formula; space group; case; method; remark; result; expt.
SrCaZr2O6; P4/mmm; -; PW91; -; electron effective mass 0.51 m_e; -
RePt3S6Se2; P2/m; -; LDA (VWN); -; net magnetic moment μ 0.06 Bohr magnetons per atom; -
EuPd2PAs; P4mm; -; PBE; doubtful; "electronic DOS in a window of about ±0.2 eV centered on the Fermi energy 0.890 states/eV per atom; spin polarization P close to the Fermi level 57.15 %"; -
InScAl2O6; P2_1/c; -; PBE; -; electron effective mass 0.36 m_e; -
AlInO3; R3c; -; HSE06@PBE; -; theoretical minimum direct band gap 3.800 eV; -
Bi2FeGaO6; R3; -; r2SCAN; doubtful: it includes the strain energy of another functional's geometry; formation energy from the elements -1.60 eV/atom; -
Heusler MnFe2Si; -; -; PBE; not the ground state; "crystal density 7.428 g/cm3; avg. NN distance r_NN 2.418 Å; a 5.584 Å; mean distance d_avg of the 8 nearest atoms from the Fe site 2.418 Å"; a = 5.669 Å (X-ray diffraction)
In3GaSe2S2; P3m1; +3% biaxial (0001) strain at constant perpendicular cell length; PBE+D3(BJ); -; "avg. NN distance r_NN 2.585 Å; minimum first-shell coordination distance d_min of Se 2.555 Å; distance from selenium to the furthest atom in its first coordination sphere 2.658 Å"; -
Ti5C2N3; R-3m; -; MACE-MPA-0 (machine-learned potential); -; bulk modulus B_0 270 GPa; -
MnGeO3; R3c; (0001) in-plane biaxial strain of -2.4%; PBE; -; net magnetic moment μ 0.00 Bohr magnetons per atom; -
MoSe2; Pa-3; at 3 GPa; PBEsol; -; net magnetic moment μ 0.57 Bohr magnetons per atom; -
Li2CoGeO4; P2/m; under uniaxial strain of +1% in the [010] direction; PET-OMat-S (machine-learned potential); -; "energy difference ΔE with respect to the unstrained lattice 0.676 meV/atom; applied uniaxial stress (σ > 0 for tension) 2.338 GPa"; -